Computed values

compound	symmetry	functional	mean atomic volume [A^3/atom]	measured
TlAgTe	P-62m	GGA-PBE	28.4	TlAgTe (Pnma): volume = 27.44 Å³/atom (diffraction)
Cs2LiCoCl6	P-3m1	r²SCAN	26.6	-